{"formula": "AgBHg2Se4", "sg": "I-4", "case": "Ga incorporated on the Hg sublattice (Ga_Hg) (site 1 of 2), 1 out of 8", "xc": "HSE06", "calculated widest gap in the density of states around EF [eV]": 0.539, "calculated energy separation between the highest filled and lowest empty states [eV]": 0.000}
{"formula": "calcium magnesium nitride", "sg": "P-3m1", "xc": "HSE03", "calculated widest gap in the density of states around EF [eV]": 3.051, "calculated energy separation between the highest filled and lowest empty states [eV]": 3.051, "experiment": "band gap 3.2 eV (trigonal P-3m1, powder, 300 K, diffuse reflectance)"}
{"formula": "B3 zinc oxide", "xc": "DSH", "calculated widest gap in the density of states around EF [eV]": 3.524, "calculated energy separation between the highest filled and lowest empty states [eV]": 3.524, "experiment": "band gap 3.27 eV (zinc blende)"}
{"formula": "Mg2Pb5S5Se2", "sg": "Cm", "case": "neutral Se vacancy (next to 6 Mg), 42-atom cell", "xc": "HSE06", "calculated widest gap in the density of states around EF [eV]": 0.312, "calculated energy separation between the highest filled and lowest empty states [eV]": 0.000}
{"formula": "lithium yttrium tungstate", "sg": "P2/c", "case": "S incorporated on the O sublattice (S_O) (site 3 of 4), doped with 6.25% sulfur", "xc": "TASK", "calculated widest gap in the density of states around EF [eV]": 3.039, "calculated energy separation between the highest filled and lowest empty states [eV]": 3.039}
{"formula": "CsKS", "sg": "P4/nmm", "case": "neutral K vacancy defect (Vac_K), 24-atom supercell", "xc": "RS-DDH", "remark": "doubtful: the result may have an error that comes from the set-up or the analysis", "calculated widest gap in the density of states around EF [eV]": 3.324}
{"formula": "MgO8Ta2Ti", "sg": "C2", "case": "neutral antisite Ti on the Ta sublattice (Ti_Ta) (8-fold site), 24-atom supercell", "xc": "SCAN+rVV10", "calculated widest gap in the density of states around EF [eV]": 2.785, "calculated energy separation between the highest filled and lowest empty states [eV]": 0.000}
{"formula": "MgO8Sc4Zn", "sg": "R3m", "xc": "r2SCAN", "calculated widest gap in the density of states around EF [eV]": 4.434, "calculated energy separation between the highest filled and lowest empty states [eV]": 4.434}
{"formula": "SeTeZr", "case": "neutral Se vacancy defect (Vac_Se) in a sheet, 36-atom supercell", "xc": "LDA", "calculated widest gap in the density of states around EF [eV]": 0.290, "calculated energy separation between the highest filled and lowest empty states [eV]": 0.000}
{"formula": "HgGaAlTe4", "sg": "I-4", "case": "Ge substituting for Al, 1 in 5", "xc": "HSE06", "calculated widest gap in the density of states around EF [eV]": 0.771, "net μ_spin per cell [μB]": 1, "maximum spin magnetic moment on a single atom [μB]": 0.128}
{"formula": "GaSF", "case": "sheet", "xc": "HSE12s", "calculated widest gap in the density of states around EF [eV]": 4.794, "calculated energy separation between the highest filled and lowest empty states [eV]": 4.794}
{"formula": "lithium tetracyanoborate", "sg": "P-43m", "case": "Ge incorporated on the B sublattice (Ge_B), 1 out of 4", "xc": "DD-r2SCANH", "remark": "doubtful: the run may have ended in a false, metastable or unconverged electronic or spin state", "calculated widest gap in the density of states around EF [eV]": 7.942, "calculated energy separation between the highest filled and lowest empty states [eV]": 0.000}
{"formula": "In2La6Ni2S13Sb", "sg": "P3", "xc": "B1WC", "remark": "not the ground state; doubtful", "calculated widest gap in the density of states around EF [eV]": 0.643}
{"formula": "PtSSe", "case": "P substituting for Se (site 3 of 4) in a sheet, 1 in 12", "xc": "r2SCAN", "calculated widest gap in the density of states around EF [eV]": 1.129, "calculated energy separation between the highest filled and lowest empty states [eV]": 0.000}
{"formula": "Ga7AlP7As", "sg": "Cm", "case": "N substituting for P (site 1 of 7), 1 in 14", "xc": "HSE06", "calculated widest gap in the density of states around EF [eV]": 1.176, "calculated energy separation between the highest filled and lowest empty states [eV]": 1.176}
{"formula": "AlGa2InP4", "sg": "Pmm2", "case": "Cd incorporated on the In sublattice (Cd_In), 1 out of 4", "xc": "LDA", "calculated widest gap in the density of states around EF [eV]": 1.259, "calculated energy separation between the highest filled and lowest empty states [eV]": 0.000}
{"formula": "Sb2Se2Te", "sg": "R-3m", "xc": "DD-r2SCANH", "calculated widest gap in the density of states around EF [eV]": 0.774, "calculated energy separation between the highest filled and lowest empty states [eV]": 0.774}
{"formula": "CdO8Zn7", "sg": "P3m1", "xc": "HSE06", "calculated widest gap in the density of states around EF [eV]": 1.785, "calculated energy separation between the highest filled and lowest empty states [eV]": 1.785}
{"formula": "K6Fe2O5", "sg": "Cm", "xc": "TPSS", "calculated widest gap in the density of states around EF [eV]": 1.255, "calculated energy separation between the highest filled and lowest empty states [eV]": 1.255}
{"formula": "ScAl2CNO", "sg": "R-3m", "case": "Ti substituting for Sc (next to 6 C), 1 in 6", "xc": "r2SCAN+rVV10", "calculated widest gap in the density of states around EF [eV]": 0.201, "calculated energy separation between the highest filled and lowest empty states [eV]": 0.000}
{"formula": "chromium pentafluoride", "sg": "C2/c", "xc": "r2SCAN-L", "calculated widest gap in the density of states around EF [eV]": 1.269, "calculated energy separation between the highest filled and lowest empty states [eV]": 0.000}
{"formula": "silver indium telluride", "sg": "I-42d", "case": "Bi incorporated on the In sublattice (Bi_In), 1 out of 10", "xc": "r2SCAN+rVV10", "calculated widest gap in the density of states around EF [eV]": 0.755, "calculated energy separation between the highest filled and lowest empty states [eV]": 0.755, "experiment": "undoped AgInTe2 (chalcopyrite, I-42d): band gap 0.96 eV"}
{"formula": "Hf3O12Sr4Zr", "sg": "P-1", "case": "As incorporated on the O sublattice (As_O) (site 6 of 6), 1 out of 24", "xc": "HSE06", "calculated widest gap in the density of states around EF [eV]": 2.124, "calculated energy separation between the highest filled and lowest empty states [eV]": 1.454, "net μ_spin per cell [μB]": 1, "maximum spin magnetic moment on a single atom [μB]": 0.446}
{"formula": "zinc metastannate", "sg": "R32", "case": "Ge incorporated on the Sn sublattice (Ge_Sn), doped with 12.5% germanium", "xc": "HSE06", "calculated widest gap in the density of states around EF [eV]": 3.138, "calculated energy separation between the highest filled and lowest empty states [eV]": 3.138, "experiment": "undoped ZnSnO3 (R-3): optical gap 3.7 eV (at an unstated temperature, by optical absorption)"}
{"formula": "As7In8Sb", "sg": "I-42m", "xc": "HSE12", "calculated widest gap in the density of states around EF [eV]": 0.492, "calculated energy separation between the highest filled and lowest empty states [eV]": 0.492}
{"formula": "O6Ta2V", "sg": "P42/mnm", "case": "Sb incorporated on the Ta sublattice (Sb_Ta), 1 out of 8", "xc": "HSE06", "remark": "not the ground state; doubtful: the cell isn't fully relaxed", "calculated widest gap in the density of states around EF [eV]": 1.181, "calculated energy separation between the highest filled and lowest empty states [eV]": 1.181, "net μ_spin per cell [μB]": 10, "maximum spin magnetic moment on a single atom [μB]": 2.344}
{"formula": "cubic inverse perovskite Ca3GeO", "xc": "r2SCAN", "calculated widest gap in the density of states around EF [eV]": 0.239, "calculated energy separation between the highest filled and lowest empty states [eV]": 0.239, "experiment": "Ca3GeO (Imma): band gap 0.8 eV (powder, diffuse reflectance)"}
{"formula": "Cl8I3Sb", "sg": "P-1", "case": "Se incorporated on the I sublattice (Se_I) (next to 2 I), doped with 16.7% selenium", "xc": "r2SCAN+D3(BJ)", "calculated widest gap in the density of states around EF [eV]": 0.480, "calculated energy separation between the highest filled and lowest empty states [eV]": 0.372}
{"formula": "Cd2F5K", "sg": "Immm", "xc": "LDA", "calculated widest gap in the density of states around EF [eV]": 3.215, "calculated energy separation between the highest filled and lowest empty states [eV]": 3.215}
{"formula": "Cd4Hg3Te7", "sg": "C2", "case": "Zn incorporated on the Cd sublattice (Zn_Cd) (site 3 of 4), 1 out of 8", "xc": "HSE06", "calculated widest gap in the density of states around EF [eV]": 0.751, "calculated energy separation between the highest filled and lowest empty states [eV]": 0.751}
{"formula": "magnesium acetylide", "sg": "P42/mnm", "case": "Be incorporated on the Mg sublattice (Be_Mg), doped with 25% beryllium", "xc": "DD-r2SCANH", "remark": "doubtful: the cell's symmetry or starting geometry may have kept it from a lower structure", "calculated widest gap in the density of states around EF [eV]": 4.529, "calculated energy separation between the highest filled and lowest empty states [eV]": 4.529}
{"formula": "H4Na2NiO10Se2", "sg": "P-1", "case": "Nb incorporated on the Se sublattice (Nb_Se), 1 out of 4", "xc": "r2SCAN+rVV10", "remark": "doubtful", "calculated widest gap in the density of states around EF [eV]": 1.357}